Simulation summary

PBE run on CoMnFeS4 (Imma) (remark: not the ground state) finished: mass per unit volume = 4.613 g/cc, mean distance to the closest neighbouring atom = 2.210 Å, unit-cell edge length a = 6.719 Å, unit-cell parameter b = 6.763 Å, lattice parameter c = 9.442 Å, average distance from the Fe site to its 4 nearest neighbors = 2.170 Å
LDA run on AuCuSn2 (No. 156) finished: formation energy from the elements = -0.17 eV atom⁻¹
PBEsol run on NbAg (P4/mmm) finished: DOS near E_F (about ±0.2 eV) = 0.984 states/eV per atom, mean Fermi velocity ⟨v_F⟩ = 5.139 10⁵ m/s
PET-MAD-S 1.6 (machine-learned potential) run on BaSrRuO4 (No. 107), +2% (001) biaxial strain finished: E_strain = 9.572 meV per atom, mean biaxial stress (tension positive) = 5.130 GPa
revTPSS run on VMoN2 (No. 123) finished: calculated electronic band gap = 0.00 eV
r2SCAN run on MnCr2O4 (No. 216), ε_biax = +2% in the (001) plane, all other strains zero finished: net spin moment = 0.86 μ_B/atom [lab value: MnCr2O4 (Fd-3m): saturation moment per atom 0.1714 μB (net low-temperature moment based on neutron diffraction)]
GW (G0W0 from PBE) run on MgGeN2 (No. 156) finished: calculated minimum direct band gap = 1.299 eV [lab value: MgGeN2 (Pna21): band gap 4.28 eV (film, optical transmittance)]
PBEsol run on Mo2CoNiSi2 (No. 166), +0.75% [11-20] uniaxial strain finished: DOS near E_F (about ±0.2 eV) = 0.666 states/eV per atom, E_strain = 0.295 meV per atom, uniaxial tensile stress (negative in compression) = 1.088 GPa
r2SCAN run on LiAlO2 (R-3m) (remark: doubtful: it includes the strain energy of another functional's geometry) finished: formation energy from the elements = -2.68 eV atom⁻¹ [lab value: LiAlO2 (phase not stated): formation enthalpy -1188.7 kJ/mol (298 K)]
PBEsol run on MgTiO3 (No. 99), at 10 GPa finished: volume = 10.9 Å³ per atom [lab value: MgTiO3 (R-3) at ambient pressure: volume 10.26 Å³/atom (diffraction)]
rev-vdW-DF2 run on PbSnAsF (No. 38), at the lattice parameters of PbSnPF finished: mean distance to the closest neighbouring atom = 2.705 Å, average distance from the As site to its 5 nearest neighbors = 2.834 Å
HSE06 run on MoTe2, free-standing 2D crystal finished: ionization energy = 5.23 eV
PBEsol run on K4Ag2AsBi (No. 38), +1.5% (001) biaxial strain finished: volume = 32.5 Å³ per atom
PBE+U run on Mn2VPO7 (No. 8) finished: largest local magnetic moment (spin contribution) = 4.610 μB
PET-MAD-S 1.6 (machine-learned potential) run on HfNiSi2 (No. 25), at 10 GPa finished: volume = 13.7 Å³ per atom
PBEsol run on Cd3ZnSe4 (P3m1), -0.75% biaxial strain in the (0001) plane finished: strain perpendicular to the (0001) plane = 0.619 %